DFT results

Hg3ZnSeTe3 (space group No. 25), (001) in-plane biaxial strain of +2.4%; HISS; calculated smallest direct gap 0.570 eV; energy relative to the unstrained cell 6.635 meV/atom; mean in-plane stress, positive in tension 1.351 GPa
BeMgSnSiP4 (space group No. 82); HISS; calculated smallest direct gap 2.381 eV
CaO2 (space group No. 33), (001) in-plane biaxial strain of -1%; BLYP; calculated smallest direct gap 3.156 eV
KGaSnS4 (space group No. 82), (001) in-plane biaxial strain of -0.75%; CAM-B3LYP; calculated smallest direct gap 6.270 eV [measured: unstrained KGaSnS4 (cubic, Pa-3): band gap 2.1 eV]
Al5N2P2As (space group No. 44), fixed Ga5N2P2As cell; r2SCAN meta-GGA; calculated smallest direct gap 1.847 eV
Al3GaC2O2 (space group No. 42); HSE06 hybrid DFT; calculated smallest direct gap 2.295 eV
InAl3As2Sb2 (space group No. 160), fixed InAl3P2Sb2 cell; HSE06 hybrid DFT; calculated smallest direct gap 1.340 eV
MgTiIrGa (space group No. 216), -1% strain applied along the [111] axis; DD-r2SCANH; calculated smallest direct gap 1.614 eV
In5PSb4 (space group I-4); HSE12; calculated smallest direct gap 0.632 eV
cubic Mg2Si, (111) biaxial strain, ε_∥ = +2%, ε_⊥ = 0; N12 (remark: doubtful: the gap is so narrow that the bands may be crossed or inverted); calculated smallest direct gap 2.034 eV [measured: unstrained Mg2Si (Fm-3m): smallest direct gap 2.17 eV (roughly, at 77 K, by reflectivity)]
Ga2NP (space group No. 115); TASK; calculated smallest direct gap 1.470 eV
KMgRhH6 (space group F-43m); TPSSh; calculated smallest direct gap 4.276 eV
ordered SnS1.5Se0.5 (space group No. 2); HSE06+D3(BJ); calculated smallest direct gap 1.567 eV
MgCa2F6 (space group No. 162); N12-SX; calculated smallest direct gap 9.264 eV
SrV2O6 (space group No. 12), fixed BaV2O6 cell; HSE06 hybrid DFT; calculated smallest direct gap 4.564 eV
GeSi7 (space group Pm); B1WC (remark: doubtful); calculated smallest direct gap 1.081 eV
TiFeCoGa (space group No. 216), fixed TiFeCoAl cell; r2SCAN meta-GGA (remark: doubtful: the gap is so narrow that the bands may be crossed or inverted); calculated smallest direct gap 0.066 eV
BeGaAlSe4 (space group No. 82), (001) biaxial strain, ε_∥ = +1.6%, ε_⊥ = 0; r2SCAN+D3(BJ); calculated smallest direct gap 2.255 eV
Ba5V4O15 (space group P-3m1); r2SCAN meta-GGA; calculated smallest direct gap 1.688 eV
LiCd2GaS4 (space group No. 121), (001) in-plane biaxial strain of +1.5%; r2SCAN meta-GGA; calculated smallest direct gap 2.526 eV
Rb2Mg2PBi (space group P4mm); DFT-LDA; calculated smallest direct gap 0.705 eV
CaCuP (space group No. 194); HSE06 hybrid DFT (remark: doubtful); calculated smallest direct gap 1.375 eV
YNbN2 (space group P63/mmc), +4.5% biaxial strain in the (0001) plane, other dimensions held; HISS; calculated smallest direct gap 1.097 eV; energy relative to the unstrained cell 89.14 meV/atom; mean in-plane stress, positive in tension 24.25 GPa
CaSnO3 (space group No. 74); GW (G₀W₀@r2SCAN); calculated smallest direct gap 4.569 eV